{"compound": "K₂MgGeTe₄", "space_group": "I-42m", "system": "keeping the K₂MgSnTe₄ lattice", "method": "vdW-DF2", "remark": "without LO-TO splitting", "highest zone-center phonon [cm⁻¹]": 228}
{"compound": "RbYS₂", "space_group": "P6₃/mmc", "method": "PET-OMat-S (machine-learned potential)", "volume [Å³ per atom]": 27.6, "experiment": "RbYS2 (R-3m): volume = 26.95 Å³/atom (302 K, diffraction)"}
{"compound": "Mn₂FeB₂", "space_group": "Cmmm", "method": "PBEsol+DMFT", "largest lasting moment of a d shell in the paramagnet [μB]": 1.798, "largest instantaneous moment of a d shell [μB]": 2.346}
{"compound": "PbSi₅", "space_group": "C2/m", "system": "+2.4% (001) biaxial strain", "method": "PET-OMAD-S (machine-learned potential)", "lowest optical phonon at the zone centre (negative if imaginary) [cm⁻¹]": 43.82}
{"compound": "magnesium metagermanate ilmenite", "method": "LDA", "remark": "doubtful: it includes the strain energy of another functional's geometry", "formation energy [eV per atom]": -2.50, "experiment": "MgGeO3 (phase not stated): formation enthalpy = -1208.3 kJ/mol, or -2.5046 eV/atom (298 K)"}
{"compound": "A15 Nb₃Bi", "method": "HSE06", "density of states within about 0.2 eV of the Fermi level [states/eV per atom]": 0.203}
{"compound": "AuNiP", "space_group": "P4/nmm", "method": "PBEsol", "remark": "without LO-TO splitting", "highest zone-center phonon [cm⁻¹]": 344}
{"compound": "PbCdSnSe₃", "space_group": "P3m1", "system": "keeping the PbCdSnS₃ lattice", "method": "HSE06", "remark": "doubtful", "calculated smallest direct gap [eV]": 0.428}
{"compound": "ordered Sr₀.₅Ca₀.₅O₂", "space_group": "C2", "method": "r²SCAN-L", "volume [Å³ per atom]": 13.9}
{"compound": "platinum", "space_group": "I4/mmm", "method": "HISS", "density of states within about 0.2 eV of the Fermi level [states/eV per atom]": 0.810, "mean Fermi velocity [10⁵ m/s]": 8.733}
{"compound": "RaSnCl₃F₃", "space_group": "P1", "method": "PBEsol", "mean electronic relative permittivity": 2.761, "long-wavelength refractive index (mean over directions)": 1.662}
{"compound": "Sr2Au4ZnAgAl4", "space_group": "C2/m", "system": "at 1 GPa", "method": "r2SCAN", "remark": "without LO-TO splitting", "highest zone-center phonon [cm⁻¹]": 306}
{"compound": "ordered Ba₀.₂₅Sr₀.₇₅ClBr", "space_group": "I4mm", "method": "SevenNet-0 (machine-learned potential)", "formation energy [eV per atom]": -2.44}
{"compound": "CdZn3SeS3", "space_group": "Amm2", "method": "PBEsol", "bulk modulus [GPa]": 69}
{"compound": "Mo₂AlRh", "space_group": "I4/mmm", "method": "LDA (VWN)", "density of states within about 0.2 eV of the Fermi level [states/eV per atom]": 0.613, "mean Fermi velocity [10⁵ m/s]": 5.336}
{"compound": "CsKZrF₆", "space_group": "P312", "method": "HSE06", "calculated band gap [eV]": 8.88}
{"compound": "La₄PtIn₃", "space_group": "Pmm2", "method": "HSE12s", "calculated band gap [eV]": 0.00}
{"compound": "CdZn2SeTe2", "space_group": "P2", "system": "-1.2% uniaxial strain along [010]", "method": "PBEsol+U", "remark": "doubtful: the gap is so narrow that the bands may be crossed or inverted", "calculated smallest direct gap [eV]": 0.228}
{"compound": "Ba₃Ti₂O₆", "space_group": "I4/mmm", "method": "MACE-MPA-0 (machine-learned potential)", "elastic constant C44 [GPa]": 35.98, "Poisson's ratio (Hill average)": 0.248, "longitudinal speed of sound in a polycrystal [km/s]": 4.771, "transverse speed of sound in a polycrystal [km/s]": 2.763, "elastic Debye temperature [K]": 358.0}
{"compound": "Mg₃SSe₂", "space_group": "Immm", "system": "+1% (001) biaxial strain", "method": "HSE06", "calculated smallest direct gap [eV]": 2.949}
{"compound": "CdZn3SeTe3", "space_group": "R3m", "system": "at 2 GPa", "method": "PBEsol", "remark": "doubtful", "static dielectric constant": 11.0}
{"compound": "1T-niobium ditelluride", "space_group": "P-3m1", "method": "rVV10", "lowest optical phonon at the zone centre (negative if imaginary) [cm⁻¹]": 102.5}
{"compound": "Na₂PbCdCl₆", "space_group": "R3", "method": "r²SCAN+D3(BJ)", "remark": "doubtful: it includes the strain energy of another functional's geometry", "formation energy [eV per atom]": -1.69}
{"compound": "BaLu₂As₂", "space_group": "I4/mmm", "system": "keeping the BaSc₂As₂ lattice", "method": "PBEsol", "density of states within about 0.2 eV of the Fermi level [states/eV per atom]": 0.858, "Drude plasma energy (mean over directions) [eV]": 3.355, "Drude plasma energy (in the basal plane) [eV]": 2.920, "Drude plasma energy (along c) [eV]": 4.089, "resistivity times mean free path, ρλ (mean over directions) [10⁻¹⁶ Ω m²]": 16.68, "resistivity times mean free path, ρλ (in the basal plane) [10⁻¹⁶ Ω m²]": 19.22}